Calculated properties

| compound | symmetry | case | method | remark | result | lab value |
|---|---|---|---|---|---|---|
| Sb$_3$GaS$_4$Te$_2$ | Cm, monoclinic | at the lattice parameters of In$_3$GaS$_4$Te$_2$ | r2SCAN | - | density of electronic states g(E) within roughly 0.2 eV on either side of the Fermi level 0.130 states/eV per atom | - |
| NiCo$_2$Ta | I-4m2, tetragonal | [100], [001] shear strain component = +1.5% | HSE06 | - | density of electronic states g(E) within roughly 0.2 eV on either side of the Fermi level 0.328 states/eV per atom; spin polarisation near the Fermi level -16.22 %; maximum atom-resolved spin moment 2.006 Bohr magnetons; elastic strain energy 1.168 meV per atom; σ$_{shear}$ 1.964 GPa | - |
| CaCrO4 | Imma | - | r2SCAN | - | atomic volume 13.9 Å³/atom | CaCrO4 (I41/amd): volume 13.89 Å³/atom (diffraction) |
| ScMnO3 | P21/c | - | r2SCAN | not the ground state | magnetic moment 0.80 μB/atom | - |
| Al$_2$PSb | I-42d, tetragonal | -2.4% uniaxial strain parallel to [100] | M06-2X | - | theoretical E$_g$ (direct) 3.754 eV | - |
| InScN$_2$ | P3m1, trigonal | - | HSE06 | - | theoretical E$_g$ (direct) 1.786 eV | - |
| AgCo$_3$Ca$_2$ | R-3m, rhombohedral | - | HSEsol | - | theoretical band gap 0.00 eV | - |
| CuCaAs | P4/nmm, tetragonal | - | HSE06 | - | theoretical E$_g$ (direct) 0.433 eV | - |
| PbGeTeO$_6$ | P-6c2, hexagonal | - | mBEEF | - | m$_e$* 0.42 m0 | - |
| PdSn3 | Pmmn | -1% biaxial strain in the (001) plane | r2SCAN | - | atomic volume 23.2 Å³/atom | unstrained PdSn3 (Cmce): volume 22.60 Å³/atom (diffraction) |
| InGaZnO4 | R3m | +1.5% biaxial strain in the (10-10) plane, other dimensions held | mBJ | - | m$_e$* 0.32 m0 | unstrained InGaZnO4 (amorphous): electron mass 0.34 m_e |
| PtFeMg$_2$O$_6$ | R-3, rhombohedral | - | r2SCAN | - | density of electronic states g(E) within roughly 0.2 eV on either side of the Fermi level 0.334 states/eV per atom; spin polarisation near the Fermi level 86.59 %; maximum atom-resolved spin moment 3.642 Bohr magnetons | - |
| IrTiZr | Imma, orthorhombic | -1% (001) biaxial strain | r2SCAN | - | distance from iridium to the furthest atom in its first coordination sphere 3.136 Å; strain perpendicular to the (001) plane 1.013 % | - |
| ZnBa$_3$Se$_4$ | R-3c, rhombohedral | -0.8% uniaxial strain parallel to [0001] | HSE06 | - | theoretical E$_g$ (direct) 2.785 eV; optical transition energy (median) 6.533 eV | - |
| AlIn$_3$P$_2$Sb$_2$ | Cm, monoclinic | - | M06-SX | - | theoretical E$_g$ (direct) 0.850 eV | - |
| Ti10ON | P-1 | - | r2SCAN | - | a-axis lattice constant 5.113 Å; unit cell dimension b 5.580 Å; lattice parameter c 7.576 Å; mass density 4.707 g cm⁻³; ⟨d$_{NN}$⟩ 2.066 Å; minimum distance from Ti to its nearest neighbors 2.044 Å | - |
| ZnMn$_2$C | R-3m, rhombohedral | - | PBEsol | - | density of electronic states g(E) within roughly 0.2 eV on either side of the Fermi level 0.613 states/eV per atom; average Fermi velocity 2.363 10⁵ m/s; spin polarisation near the Fermi level 8.98 %; maximum atom-resolved spin moment 1.943 Bohr magnetons | - |
| In$_5$AgAuNi$_5$ | Cm, monoclinic | - | PBEsol | - | atomic volume 17.3 Å³/atom | - |
| NbHf$_3$CN$_2$ | Imm2, orthorhombic | - | PBEsol+DMFT | - | largest lasting magnetic moment of any d shell in the paramagnetic regime 0.080 Bohr magnetons; instantaneous d-shell moment (maximum over sites) 1.661 Bohr magnetons; ratio of the quasiparticle effective mass to the band mass 1.027 | - |
| ZnAu$_5$Sr | I-4m2, tetragonal | - | r2SCAN | - | density of electronic states g(E) within roughly 0.2 eV on either side of the Fermi level 0.352 states/eV per atom | - |
| PtPd$_2$CoSe$_6$ | R-3, rhombohedral | - | MGGAC | - | density of electronic states g(E) within roughly 0.2 eV on either side of the Fermi level 0.469 states/eV per atom | - |
| KRuO3 | R-3 | +4.5% biaxial strain in the (0001) plane | MACE-MPA-0 (machine-learned potential) | - | elastic strain energy 40.76 meV per atom; mean in-plane stress σ$_∥$ (positive = tensile) 9.265 GPa | - |
| Ga$_2$B$_2$NP$_3$ | P3m1, trigonal | - | RPA@r²SCAN | - | formation energy 0.13 eV atom⁻¹ | - |
| Ni$_7$Nb | Fm-3m, cubic | - | PBEsol | - | atomic volume 11.2 Å³/atom | - |